SnPbGe2 [Pmc21], -1.6% biaxial strain in the (001) plane / r2SCAN meta-GGA (remark: without LO-TO splitting) / ω_max(Γ): 232 cm^-1
AlIn3P3As [Amm2], (010) plane strained biaxially by -2.4% / r2SCAN+D3(BJ)-ATM (remark: without LO-TO splitting) / ω_max(Γ): 414 cm^-1
rhombohedral MoS2, applied [1-100]–[0001] shear of +3.6% / r2SCAN+D3(BJ) (remark: without LO-TO splitting) / ω_max(Γ): 471 cm^-1 [measured: unstrained MoS2 (P63/mmc): highest zone-centre phonon 470 cm⁻¹ (300 K, infrared reflectivity)]
AlB2-type CaSi2 / BLYP (remark: without LO-TO splitting) / ω_max(Γ): 356 cm^-1 [measured: CaSi2 (layered Zintl phase, R-3m): highest zone-centre phonon 415 cm⁻¹ (powder, Raman spectroscopy)]
Cd5Se4Te [R3m] / DFT (PBEsol) (remark: without LO-TO splitting) / ω_max(Γ): 193 cm^-1
La2PtAl3 [R-3m], at 1 GPa / HSEsol (remark: without LO-TO splitting) / ω_max(Γ): 323 cm^-1
Cd2ScBiO6 [R3] / MACE-MPA-0 (machine-learned potential) (remark: without LO-TO splitting) / ω_max(Γ): 619 cm^-1
MgSiAs2 [Pna21] / DFT (PBEsol) (remark: without LO-TO splitting) / ω_max(Γ): 400 cm^-1
MgLuScIn [F-43m] / PET-OMAD-S (machine-learned potential) (remark: without LO-TO splitting) / ω_max(Γ): 231 cm^-1
GaRuMg [Pmmm], under biaxial strain of +2.4% in the (100) plane, other dimensions fixed / SG4 (remark: without LO-TO splitting) / ω_max(Γ): 292 cm^-1
Cd2Pb2S3Te [Pm], uniaxial strain ∥ [010]: +4.5%, transverse dimensions constant / DFT (PBEsol) (remark: without LO-TO splitting) / ω_max(Γ): 273 cm^-1
GaInCa2N2 [P4mm], at p = 3 GPa / HISS (remark: without LO-TO splitting) / ω_max(Γ): 766 cm^-1
Al2In2N3As [Cm], fixed In2Al2N3P cell / DFT (PBEsol) (remark: without LO-TO splitting) / ω_max(Γ): 683 cm^-1
FeNbSb half-Heusler / r2SCAN meta-GGA (remark: without LO-TO splitting) / ω_max(Γ): 266 cm^-1
RuRb4O4 [C2/m], applied [100]–[010] shear of +2.25% / HSE06 hybrid DFT (remark: without LO-TO splitting) / ω_max(Γ): 717 cm^-1
Al2Cu3Ir [Cmmm] / HSE06 hybrid DFT (remark: without LO-TO splitting) / ω_max(Γ): 343 cm^-1
In2Si4O11 [P-1] / r2SCAN+D3(BJ) (remark: without LO-TO splitting) / ω_max(Γ): 1073 cm^-1
Ru3FeCo4 [Im-3m] / SevenNet-l3i5 (machine-learned potential) (remark: without LO-TO splitting) / ω_max(Γ): 260 cm^-1
IrMo3 [Pm-3n], at p = 7.5 GPa / DFT-LDA (remark: without LO-TO splitting) / ω_max(Γ): 313 cm^-1
Pb2Co2ZrLa [P-3m1] / DFT (PBEsol) (remark: without LO-TO splitting) / ω_max(Γ): 205 cm^-1
L12 Ni3Si, -1% [110] uniaxial strain / HSE06 hybrid DFT (remark: without LO-TO splitting) / ω_max(Γ): 341 cm^-1
Hg2Be3S2Te3 [Imm2] / PET-MAD-S 1.6 (machine-learned potential) (remark: without LO-TO splitting) / ω_max(Γ): 514 cm^-1
GaCoNi2 [F-43m] / SevenNet-l3i5 (machine-learned potential) (remark: without LO-TO splitting) / ω_max(Γ): 251 cm^-1
Ag2BaSiSe4 [I-42m], under biaxial strain of +1.5% in the (001) plane, other dimensions fixed / HISS (remark: without LO-TO splitting) / ω_max(Γ): 424 cm^-1
D022 Ni3V [I4/mmm] / r2SCAN meta-GGA (remark: without LO-TO splitting) / ω_max(Γ): 279 cm^-1
InAlGa2As3Sb [Cm], (100) plane strained biaxially by +2% / r2SCAN meta-GGA (remark: without LO-TO splitting) / ω_max(Γ): 336 cm^-1
chalcopyrite GaAgS2 / r2SCAN meta-GGA (remark: without LO-TO splitting) / ω_max(Γ): 359 cm^-1 [measured: highest zone-centre phonon 368 cm⁻¹ (a transverse E mode)]
VGaO4 [I41/a] / HSE06 hybrid DFT (remark: doubtful: it relaxed to a cell whose proportions differ from the given one's by over 8%; without LO-TO splitting) / ω_max(Γ): 894 cm^-1
GaSnTlF6 [P3] / rVV10 (remark: without LO-TO splitting) / ω_max(Γ): 496 cm^-1
PtFeMn [Imm2], fixed MnFeNi cell / DFT (PBEsol) (remark: doubtful; without LO-TO splitting) / ω_max(Γ): 325 cm^-1
CdNa2SiS3Te [Cm] / HSE06 hybrid DFT (remark: without LO-TO splitting) / ω_max(Γ): 546 cm^-1
Mo3Cu [Immm] / EAM (force field) (remark: doubtful: it relaxed to a cell whose proportions differ from the given one's by over 8%; without LO-TO splitting) / ω_max(Γ): 268 cm^-1